DFT results

t-Se by r2SCAN+rVV10 (remark: without LO-TO splitting) -> ω_max(Γ) 230 cm⁻¹; vs measured: highest zone-centre phonon 237 cm⁻¹ (trigonal selenium, single crystal, A1, Raman)
In1 N2 Sc1 (P4/mmm, #123), uniaxial [110] strain of +1%, laterally clamped by LDA (remark: doubtful) -> average electron effective mass 0.22 m_e
hieratite (K2SiF6), -0.8% axial strain in the [001] direction by HSE06@PBE -> calculated bandgap energy 9.46 eV; vs measured: unstrained K2SiF6 (Fm-3m): optical gap 9.6 eV (powder, 7.3 K, exciton peak in synchrotron VUV luminescence excitation spectrum)
Co3Fe (Pm-3m) by LDA -> net magnetization 1.77 Bohr magnetons per atom
As4 Au3 La3 (I-43d, #220) by MACE-MPA-0 (machine-learned potential) -> lowest optical phonon frequency at Γ (imaginary shown as negative) 30.99 cm⁻¹
Co1 Cu1 (P-6m2, #187) by PBE (remark: doubtful) -> net magnetization 0.84 Bohr magnetons per atom
Ge4 S2 Se1 Te1 (Pm, #6) by rev-vdW-DF2 -> calculated minimum direct band gap 0.669 eV
Cd3 Se4 Zn1 (Pm, #6) by PBEsol (remark: doubtful) -> mean high-frequency relative permittivity 8.714, mean long-wavelength refractive index 2.952
Ni by PBEsol -> a 3.463 Å, D_calc 9.387 g cm⁻³, mean distance to the closest neighbouring atom 2.449 Å; vs measured: a = 3.52 Å, density 8.9 g/cm³ (fcc, 298 K)
As2 Ga1 In1 (P3m1, #156), lattice fixed to that of InGaP2 by HSE06 -> calculated bandgap energy 0.87 eV; vs measured: Ga0.5In0.5As (alloy): band gap 0.8 eV (polycrystal, 100 K, direct, n = 5e16 to 2.5e18 cm-3, photoconductivity)
wurtzite MgTe by PBE -> lowest optical phonon frequency at Γ (imaginary shown as negative) 39.68 cm⁻¹, mean high-frequency relative permittivity 5.496
S5 Se3 Zn8 (P3m1, #156), +2% (0001) biaxial strain by HSE06@PBE -> calculated bandgap energy 2.48 eV
Ga1 In1 S2 (P-6m2, #187), at 0.5 GPa by PBEsol+D3 -> cell volume per atom 22.7 Å^3/atom
scheelite HfGeO4, +0.75% axial strain in the [110] direction by PBE -> unit-cell parameter c 10.62 Å, D_calc 8.173 g cm⁻³, mean distance to the closest neighbouring atom 1.854 Å, shortest Hf nearest-neighbour distance 2.139 Å, largest Hf–ligand distance in the first coordination shell 2.282 Å, ⟨ε⊥⟩ -0.249 %; vs measured: unstrained HfGeO4 (I41/a): a = 4.862, c = 10.497 Å
Ge1 S1 Se1 (C2, #5), chemically ordered, C2 by GLLB-SC -> hole conductivity effective mass (directional harmonic mean) 0.618 m_e
O3 Ru1 Sr1 (P4/mbm, #127) by PBEsol -> a 5.489 Å, unit-cell parameter c 3.951 Å, D_calc 6.602 g cm⁻³, mean distance to the closest neighbouring atom 2.086 Å; vs measured: O3 Ru1 Sr1 (orthorhombic, Pnma): density 6.484 g/cm³
Nb3VC2 (P3m1) by r2SCAN+D3(BJ) (remark: doubtful: the cell is unstable against strain in DFT) -> G_Hill 94.94 GPa, modulus of elasticity (Hill average) 251.0 GPa, C11 427.9 GPa, C12 162.1 GPa, C13 125.6 GPa, C33 433.8 GPa
C3 Si2 Ti1 (P3m1, #156) by PET-OMat-S (machine-learned potential) -> C44 27.61 GPa, Hill-averaged Poisson ratio 0.322
cubic SrTiO3 (Pm-3m), -3% biaxial strain in the (111) plane by PBEsol -> hole conductivity effective mass (directional harmonic mean) 1.100 m_e, strain energy 26.96 meV atom⁻¹, average in-plane stress (σxx + σyy)/2 (tensile > 0) -12.35 GPa
As1 Cs2 Cu1 I6 (Fm-3m, #225) by SevenNet-0 (machine-learned potential) -> lowest optical phonon frequency at Γ (imaginary shown as negative) -68.17 cm⁻¹
Mo5Ag (P2/m), -1% uniaxial strain along [001] by EAM (force field) -> cell volume per atom 16.1 Å^3/atom
VFeSb (F-43m), on the lattice of NbFeSb by r2SCAN (remark: doubtful) -> G_Hill 19.69 GPa, modulus of elasticity (Hill average) 53.25 GPa, C11 148.8 GPa, C12 15.70 GPa, C44 5.87 GPa, max. atomic spin moment ms 2.085 μB
Ga2 In2 S1 Se3 (P3m1, #156), +3% (0001) biaxial strain by PET-OMat-S+D3(BJ) (machine-learned potential) (remark: without LO-TO splitting) -> ω_max(Γ) 269 cm⁻¹
C2 Si1 Ti1 (P3m1, #156) by PBE -> cell volume per atom 11.8 Å^3/atom
GeInSbSe4, sheet by rev-vdW-DF2 -> calculated minimum direct band gap 0.662 eV
Al6 Co2 Ni1 (P-3m1, #164) by PET-OMat-S (machine-learned potential) -> G_Hill 42.67 GPa, modulus of elasticity (Hill average) 113.6 GPa, C11 168.7 GPa, C12 83.24 GPa, C13 84.56 GPa, C33 166.3 GPa
Hf1 Mg1 O3 (Pnma, #62) by MACE-MPA-0 (machine-learned potential) -> B0 171 GPa
chalcopyrite CdSnAs2 by PBEsol -> cell volume per atom 28.0 Å^3/atom
Ga1 In1 P1 Sb1 (Pmm2, #25), -2.4% (001) biaxial strain by LDA -> calculated bandgap energy 0.00 eV
N6 Nb5 Ta1 (R32, #155), at 3 GPa by PBE -> DOS within ~0.4 eV of EF 0.116 states/eV per atom
Nb2 S2 Se1 Te1 (P3m1, #156) by rev-vdW-DF2 -> D_calc 5.825 g cm⁻³, mean distance to the closest neighbouring atom 2.550 Å, a 3.450 Å, unit-cell parameter c 12.63 Å, average distance from the Nb site to its 6 nearest neighbors 2.594 Å
Ba1 Cl1 F1 (P4/nmm, #129), +0.75% (001) biaxial strain by HSE06@PBE -> calculated minimum direct band gap 6.855 eV